Q: What does HSE06 give for a (11-20)-oriented surface of ordered CdS<sub>0.5</sub>Se<sub>0.5</sub> (space group R3m) (d<sub>slab</sub> = 4.3 Å)?
A: The theoretical electronic band gap is 2.92 eV.

Task: estimate the r²SCAN result for a (11-20)-oriented surface of ordered Si<sub>0.5</sub>Ge<sub>0.25</sub>Sn<sub>0.25</sub> (space group P3m1) (slab thickness 4.1 Å, H-passivated).
Answer: theoretical electronic band gap 3.03 eV

Measurements on bulk SiO2 (P42/mnm) find an optical gap of 8.75 eV (single crystal, 290 K, optical absorption threshold).
Q: What does PBE give for a (1 0 0)-oriented surface of rutile-type silica (d<sub>slab</sub> = 10.6 Å)?
A: The theoretical electronic band gap is 4.59 eV.

When ZnGeN2 (Pna21) is measured, the band gap is 3.42 eV (powder).
Q: What does LDA give for ZnGeN2 (space group R-3m)?
A: The theoretical electronic band gap is 0.66 eV.

When GeSe (Pnma) is measured, the band gap is 1.26 eV (nanostructure, 4 layers, diffuse reflectance).
Q: What does PBE0@PBE give for a nanosheet of alpha-germanium selenide (thickness 1 layer)?
A: The theoretical electronic band gap is 2.20 eV.

Task: estimate the PBEsol result for the (10-10) surface of Na2LiGa3S3Se3 (space group P31m) (5.6 Å film) (remark: doubtful: the cells may differ in a second way, such as a distortion that only some of them made, so their differences needn't come from the stated change).
Answer: theoretical electronic band gap 2.11 eV

When bulk Al0.25Ga0.25In0.5P (alloy, F-43m) is measured, the band gap is 2.25 eV (disordered alloy, at direct-indirect crossover composition).
Q: What does HSE06@PBE give for the (010) surface of In2GaAlP4 (space group Cm) (8.0 Å film)?
A: The theoretical electronic band gap is 2.40 eV.

Measurements on CdO (Fm-3m) find an optical gap of 2.29 eV (polycrystal, direct, Burstein-shifted, electron concentration 0.9 to 1.6e20 cm-3, photocurrent quantum yield spectra).
Q: What does r²SCAN give for monteponite (cadmium oxide) (remark: doubtful: so small a gap may close between the k-points)?
A: The theoretical electronic band gap is 0.06 eV.

Q: What does rVV10 give for a sheet of Mo2Te3S (space group Cm) (1 layer)?
A: The theoretical electronic band gap is 1.01 eV.

Task: estimate the HSE06@PBE result for ordered Sn<sub>0.5</sub>Si<sub>0.25</sub>Ge<sub>0.25</sub>O<sub>2</sub> (space group P1).
Answer: theoretical electronic band gap 4.54 eV

As measured, bulk Al2O3 (θ, C2/m) has a band gap of 7.4 eV.
Q: What does HSE06 give for a (1 0 0)-oriented surface of theta-alumina (d<sub>slab</sub> = 17.4 Å)?
A: The theoretical electronic band gap is 6.05 eV.

Q: What does HSE06@PBE give for a (1 0 0)-oriented surface of K2NiF4-type Ba<sub>2</sub>ZrS<sub>4</sub> (d<sub>slab</sub> = 12.3 Å)?
A: The theoretical electronic band gap is 1.89 eV.

Q: What does PBE give for a sheet of VCrCl6 (space group R3) (2 layers)?
A: The theoretical electronic band gap is 0.00 eV.

Q: What does HSE06@PBE give for a nanosheet of SnPtS<sub>2</sub>Se<sub>2</sub> (space group C2/m) (N = 2 layers)?
A: The theoretical electronic band gap is 1.15 eV.

Task: estimate the rev-vdW-DF2 result for the (11-20) surface of AlBNP (space group P3m1) (6.3 Å film).
Answer: theoretical electronic band gap 1.95 eV

When bulk PdSi (B31, Pnma) is measured, the band gap is 0 eV (a metal, no gap).
Q: What does LDA give for a (1 0 0)-oriented surface of palladium monosilicide (PdSi) (space group P4/nmm) (d<sub>slab</sub> = 13.6 Å)?
A: The theoretical electronic band gap is 0.00 eV.

Q: What does revTPSS give for ScZr<sub>3</sub>N (space group Cmcm)?
A: The theoretical electronic band gap is 0.00 eV.

Task: estimate the r²SCAN result for the (001) surface of ZrGeO4 (space group I41/a) (7.9 Å film).
Answer: theoretical electronic band gap 4.49 eV

Q: What does PBE0 give for ordered Zn<sub>0.5</sub>Cd<sub>0.5</sub>O (space group P-4m2)?
A: The theoretical electronic band gap is 2.11 eV.

Q: What does PBE give for ZnInAlO4 (space group R3m)?
A: The theoretical electronic band gap is 1.76 eV.

Q: What does PBE give for the (010) surface of ZrTa3C4 (space group P21/m) (8.0 Å film)?
A: The theoretical electronic band gap is 0.00 eV.

Q: What does HSE06@PBE give for ordered Al<sub>0.625</sub>Ga<sub>0.375</sub>Te<sub>0.375</sub>Se<sub>0.375</sub>S<sub>0.25</sub> (space group Pm)?
A: The theoretical electronic band gap is 1.60 eV.

Q: What does PBE+D3 give for a sheet of Li2TeO3 (space group C2/c) (1 layer)?
A: The theoretical electronic band gap is 3.93 eV.

Experiment gives TiO2 (phase not stated) a band gap of 3.0 eV (bulk).
Task: estimate the B3LYP result for titanium dioxide (TiO<sub>2</sub>) (space group Pnma).
Answer: theoretical electronic band gap 4.81 eV